Calculated properties

formula; symmetry; case; functional; remark; result; expt.
orthorhombic PdRb₂S₂; Immm; in the K₂PdS₂ lattice; r²SCAN; -; low-frequency dielectric constant 7.6; -
rhombohedral BiAlCdS; R3m; -; HSE06; -; calculated E_gap 0.22 eV; -
orthorhombic ordered Hf₁.₅Ti₀.₅Sn; Fmm2; -; r²SCAN; -; volume per atom 21.4 Å³/atom; -
tetragonal PbPtMg₂Sr; I4mm; -; MACE-MPA-0 (machine-learned potential); doubtful: it relaxed to a cell whose proportions differ from the given one's by over 8%; "C44 23.67 GPa; Poisson's ratio (Voigt–Reuss–Hill average) 0.321; polycrystalline longitudinal elastic wave velocity vl 2.999 km/s; vt (polycrystal) 1.540 km/s; ΘD (elastic) 173.4 K"; -
hcp Pb; P63/mmc; started as C2/m; r²SCAN; -; lowest zone-center optical phonon frequency (negative if imaginary) 19.44 cm-1; -
MgBeZnTe3; Imm2; -; PBEsol; -; volume per atom 27.5 Å³/atom; -
monoclinic In₂CdGeSbAs₃; Cm; -; r²SCAN; -; volume per atom 28.4 Å³/atom; -
rhombohedral In₄GaAs₃Sb₂; R3m; -; LDA; -; ΔEf -0.16 eV/atom; -
Mn2CrSn; F-43m; -; PET-OMat-S (machine-learned potential); -; volume per atom 14.4 Å³/atom; -
tetragonal ZnPt₂Cu; I4̄m2; -; r²SCAN; -; "ρab (phonon-limited, 300 K) 14.33 μΩ-cm; c-axis electron-phonon resistivity at 300 K 12.66 μΩ-cm; dimensionless electron–phonon coupling λel-ph 0.324; mean free path of electrons at 300 K 8.065 nm"; -
tetragonal Ru₂LaGeP; I4mm; in the SrRu₂GeP lattice; HSE06; -; density of states within about 0.2 eV of the Fermi energy 0.350 states/eV per atom; -
monoclinic ZnN₆; P2₁/c; -; r2SCAN+D3(BJ); -; "unit-cell parameter a 3.441 angstrom; length of lattice vector b 16.09 angstrom; length of lattice vector c 7.316 angstrom; crystallographic density Dx 2.632 g cm⁻³; mean distance to the closest neighbouring atom 1.278 angstrom; interaxial angle β in the conventional cell 111.5 deg"; a = 3.459, b = 16.261 Å (experimental cell quoted from ICSD 430428, on the paper's own axes)